First-principles data

We ran HSE06 on CdLu₈Sr₃O₁₆ (No. 6) and found that its theoretical band gap is 4.2 eV. When BaPtC₄N₄ (No. 12) is calculated with HSE06, the theoretical band gap is 5.0 eV. We ran DD-r2SCANH with spin-orbit coupling on KInSe2 (I-42d) and found that its theoretical band gap is 2.9 eV. Measurements on KInSe2 (C2/c) find an optical gap of 2.71 eV (at an unstated temperature, from a Tauc plot of absorption, on a film). We ran GW (G₀W₀@r2SCAN) on WNbRbO₆ (No. 46) and found that its theoretical band gap is 4.5 eV. We ran r2SCAN+rVV10 on cubic antiperovskite Mg₃SbN and found that its theoretical band gap is 1.2 eV. Measurements on Mg3SbN (Pm-3m) find a smallest direct gap of 1.3 eV (film, 295 K, optical absorption onset). We ran HSE06 on InBi₂Te₃Cl₃ (No. 8) and found that its theoretical band gap is 2.4 eV. We ran HSE06 on Sc2Te3 (Fddd) and found that its theoretical band gap is 0.7 eV. When In₂PdS₄ (No. 87) is calculated with HSE06, the theoretical band gap is 3.0 eV. When KTaTe2 (R-3m) is calculated with HSE06, the theoretical band gap is 0.0 eV. When Sr₂PI (No. 166) is calculated with HSEsol, the theoretical band gap is 2.2 eV. We ran r2SCAN+rVV10 on MgNa₂Te₂ (No. 72) and found that its theoretical band gap is 2.8 eV. When YNaRb₂Br₆ (No. 225) is calculated with HSE06, the theoretical band gap is 5.4 eV. We ran PBE on LaAg₂O₄ (No. 88) and found that its theoretical band gap is 0.0 eV. When NbRhO₄ (No. 63) is calculated with HSE06, the theoretical band gap is 1.4 eV. We ran HSE06 on CrFeF₆ (No. 148) and found that its theoretical band gap is 3.9 eV. We ran HSE06 on Zn₂HgCl₆ (No. 12) and found that its theoretical band gap is 4.2 eV. We ran HSE06 on MgSnN2 (Pna21) and found that its theoretical band gap is 2.3 eV. Experiment gives MgSnN2 (alloy, Fm-3m) a band gap of 2.3 eV. When V₂DyCaO₆ (No. 2) is calculated with r2SCAN+U (remark: 4f levels left out), the theoretical band gap is 0.6 eV. We ran HSE06 on La4N2S3 (Pnnm) and found that its theoretical band gap is 1.9 eV. When WFeCl₆ (No. 15) is calculated with r2SCAN+U+rVV10, the theoretical band gap is 1.4 eV. We ran r²SCAN on HfPtTe (No. 129) and found that its theoretical band gap is 0.0 eV. When CdPrCsSe₃ (No. 63) is calculated with HSE06 (remark: 4f levels left out), the theoretical band gap is 3.0 eV. When beta-bismuth trifluoride is calculated with HSE06, the theoretical band gap is 6.8 eV. When BeAlO(BO3) (P21) is calculated with HSE06, the theoretical band gap is 6.4 eV.